First-principles data

Co1 Ni1 Sn2 (Pmm2, orthorhombic) (+2.4% axial strain along [100] at fixed cross-section) was studied in PBE, where its mean distance to the nearest neighbour equals 2.561 Å, its shortest distance from Co to its first shell of neighbours equals 2.562 Å and its longest distance from Co to its first shell of neighbours equals 3.085 Å. Within PBE, N4 O1 S1 Ti4 (Cm, monoclinic) is found to have a calculated smallest direct gap of 2.107 eV. Within rigid-ion Morse (force field), SiO2 (silica) (P6_422, hexagonal) (+1.5% equibiaxial strain in (0001)) is found to have a volume of 14 Å³/atom. Measurements on unstrained SiO2 (P6222) find a volume of 13.23 Å³/atom (diffraction). Within rVV10, Cd1 Ge2 I6 (P-3m1, trigonal) is found to have a lattice constant a of 4.295 Å, a lattice constant c of 20.63 Å, a density of 5.135 g/cm³ and a mean distance to the nearest neighbour of 3.051 Å.